DFT results

hcp elemental magnesium by r²SCAN0 → volume per atom 22.6 Å3/atom; vs experiment: volume = 23.24 Å³/atom (diffraction)
alpha-germanium(II) selenide (Pnma, #62) by r²SCAN+D3 (remark: D3 may have made this false) → volume per atom 23.9 Å3/atom; vs experiment: volume = 22.91 Å³/atom (diffraction)
K$_2$Ce(PO$_4$)$_2$ (I4$_1$/amd, #141) by revPBE+D3 → volume per atom 16.3 Å3/atom; vs experiment: volume = 15.86 Å³/atom (diffraction)
tetragonal thallium indium telluride (I4/mcm, #140) by RPBE → volume per atom 37.9 Å3/atom; vs experiment: volume = 32.28 Å³/atom (diffraction)
Ba3NiTa2O9 (P-3m1) by B3LYP → volume per atom 14.0 Å3/atom; vs experiment: volume = 13.53 Å³/atom (diffraction)
CoGa$_3$ (P4$_2$/mnm, #136) by B3LYP → volume per atom 16.1 Å3/atom; vs experiment: volume = 15.33 Å³/atom (diffraction)
Hf2InC MAX phase (P63/mmc) by BLYP → volume per atom 18.5 Å3/atom
Gd$_4$GaSbS$_9$ (Aea2, #41) by revPBE → volume per atom 23.5 Å3/atom; vs experiment: volume = 22.16 Å³/atom (293 K, diffraction)
CrB-type scandium monosilicide by AM05 → volume per atom 17.6 Å3/atom
FeV2O4 (Fd-3m) by vdW-DF2 → volume per atom 11.2 Å3/atom; vs experiment: volume = 10.79 Å³/atom (diffraction)
rutile manganous fluoride by RPBE → volume per atom 14.2 Å3/atom; vs experiment: volume = 13.11 Å³/atom (diffraction)
stannite Cu2ZnGeSe4 (I-42m) by AM05 → volume per atom 21.6 Å3/atom; vs experiment: volume = 21.73 Å³/atom (diffraction)
cubic Laves phase ScIr$_2$ by HSE06 → volume per atom 16.5 Å3/atom; vs experiment: volume = 16.53 Å³/atom (diffraction)
vanadium oxymonochloride (VOCl) (Pmmn, #59) by r²SCAN+D4 → volume per atom 16.5 Å3/atom; vs experiment: volume = 16.44 Å³/atom (diffraction)
C14 HfMn2 (P63/mmc) by PBE+D3 → volume per atom 13.8 Å3/atom; vs experiment: volume = 14.79 Å³/atom (diffraction)
rock-salt neodymium(III) nitride by rev-vdW-DF2 → volume per atom 17.0 Å3/atom; vs experiment: volume = 17.08 Å³/atom (diffraction)
HgIn2Te4 (I-42m) by revTPSS → volume per atom 35.3 Å3/atom; vs experiment: HgIn2Te4 (I-4): volume = 33.81 Å³/atom (diffraction)
KV$_2$O$_4$(IO$_3$)$_3$ (Ima2, #46) by r²SCANh → volume per atom 15.1 Å3/atom; vs experiment: volume = 15.30 Å³/atom (293 K, diffraction)
delafossite CuGaO2 (R-3m) by LDA → volume per atom 10.5 Å3/atom; vs experiment: volume = 11.32 Å³/atom (diffraction)
kyawthuite (bismuth antimonate) (C2/c, #15) by r²SCAN+rVV10 → volume per atom 12.9 Å3/atom; vs experiment: volume = 12.86 Å³/atom (293 K, diffraction)
delafossite copper indium oxide (R$\bar{3}$m, #166) by GGA-PBEsol → volume per atom 13.6 Å3/atom; vs experiment: volume = 13.60 Å³/atom (diffraction)
cadmium germanium diphosphide chalcopyrite by AM05 → volume per atom 22.2 Å3/atom; vs experiment: volume = 22.15 Å³/atom (diffraction)
ZrSeS (P3m1, #156) by HSE06+D3 → volume per atom 22.6 Å3/atom
cubic perovskite barium iridium trioxide by revPBE+D3 → volume per atom 13.2 Å3/atom; vs experiment: volume = 13.79 Å³/atom (diffraction)
B2 TmCd by r²SCAN+D3 → volume per atom 24.2 Å3/atom; vs experiment: volume = 24.21 Å³/atom (diffraction)
anglesite (PbSO4) (Pnma) by PET-OMat (a learned potential that was trained on PBE), at its own relaxed structure and not DFT's → volume per atom 13.9 Å3/atom
monoclinic chromic chloride by r²SCANh → volume per atom 23.6 Å3/atom; vs experiment: CrCl3 (P3212): volume = 22.60 Å³/atom (diffraction)
calomel (mercury monochloride) by MACE-MPA-0 (a learned potential that was trained on PBE), at its own relaxed structure and not DFT's → volume per atom 31.2 Å3/atom; vs experiment: volume = 27.35 Å³/atom (diffraction)
Ce$_3$Ga$_3$Ge$_2$O$_{10}$S$_3$ (P$\bar{6}$2c, #190) by r²SCAN+rVV10 → volume per atom 15.4 Å3/atom
B11 TiAu by r²SCAN-L → volume per atom 17.1 Å3/atom; vs experiment: TiAu (Pm-3m): volume = 17.23 Å³/atom (diffraction)
rock-salt CoO (Fm-3m) by B3LYP → volume per atom 9.9 Å3/atom; vs experiment: volume = 9.71 Å³/atom (diffraction)
CsGeB$_3$O$_7$ (Pna2$_1$, #33) by vdW-DF2 → volume per atom 14.5 Å3/atom; vs experiment: volume = 13.69 Å³/atom (293 K, diffraction)